Calculated properties

We ran HSE06 on alpha-NaFeO2-type SrHfN<sub>2</sub> and found that its computed band gap is 1.17 eV.
When γ′-V2O5 [Pnma] is calculated with HSE06, the computed band gap is 2.55 eV. Measurements on V2O5 (orthorhombic layered (Pmmn)) find an optical gap of 2.38 eV (optical reflectance).